PBE+D3 predicts that BiBr3 (bismuth bromide) (space group P-31m) has a mh* (harmonic average over directions) of 1.206 m0.
PET-OMat-S+D3(BJ) (machine-learned potential) predicts that BiSbSe2S (space group R3m) has an elastic tensor component C44 of 19.87 GPa, an ω_max(Γ) of the simulation cell of 244.6 1/cm and a BiSbS3–BiSbSe3 mixing energy (R3m endmembers as reference) of 16.10 meV atom⁻¹.
SevenNet-l3i5 (machine-learned potential) gives anatase titanium dioxide a volume of 11.7 Å^3/atom. In experiments on it, the volume is 11.36 Å³/atom (diffraction).
GGA-PBEsol predicts that the (100) facet of TiVO4 (space group Cmmm) (12.9 Å thick film) has a mean nearest-neighbour (NN) spacing of 1.835 Å, an extent of the slab's atomic coordinates along the surface normal of 12.56 Å and a shortest nearest-neighbor distance of 1.738 Å.
PW91 gives the (110) surface of gamma-CuBr (space group F-43m) (3.9 Å film) a surface formation energy of 0.11 J/m².
GGA-PBE gives Pb substituting for In in antiperovskite Sc3InN (space group Pm-3m) (25% Pb) a D(E) averaged from about 0.4 eV below to about 0.4 eV above EF of 0.514 states/eV per atom.
r²SCAN gives the (001) surface of tetragonal BaO2 (space group I4/mmm) (16.9 Å film) a mean nearest-neighbour (NN) spacing of 1.887 Å, an extent of the slab's atomic coordinates along the surface normal of 15.23 Å and a shortest nearest-neighbor distance of 1.491 Å.
PET-OMat-S (machine-learned potential) gives Pb on the Ga site (Pb_Ga) in GaSb (gallium antimonide) (1 out of 16) a ΔE_sub of 0.96 eV.
GGA-PBEsol predicts that Cr2MoWN4 (space group P2/m) has a theoretical E_gap of 0.00 eV.
GGA-PBE gives Ti substituting for W (site 1 of 3) in TaW3GeSi7 (space group Cm) (16.7% Ti) a D(E) averaged from about 0.4 eV below to about 0.4 eV above EF of 0.247 states/eV per atom.
GGA-PBE predicts that MnFeCo (space group Fmm2) (remark: doubtful: it includes the strain energy of another functional's geometry) has an enthalpy of formation of 0.12 eV atom⁻¹.
PBE0@PBE gives the (100) facet of PbSnSe2 (space group P4/nmm) (4.3 Å thick film) a theoretical E_gap of 2.54 eV.
GGA-PBEsol predicts that the (10-10) facet of 4H-silicon carbide (H-passivated thin film, t = 5.3 Å) has an E_vac − E_CBM of 2.05 eV.
GGA-PBEsol predicts that the (10-10) facet of RhPt (space group R-3m) (5.5 Å thick film) has a mean nearest-neighbour (NN) spacing of 2.612 Å, an extent of the slab's atomic coordinates along the surface normal of 4.535 Å and a shortest nearest-neighbor distance of 2.579 Å.
GGA-PBEsol predicts that a neutral N-site vacancy (V_N) (next to 4 B) in AlB2N2P (space group Imm2) (30 atoms/cell) has a mean outward relaxation of the nearest neighbours around the defect of 0.236 Å and a max. displacement of host atoms of 0.342 Å.
PET-OMat-S (machine-learned potential) predicts that MgPtMnO4 (space group Imma) has a ΘD (elastic) of 375.3 K.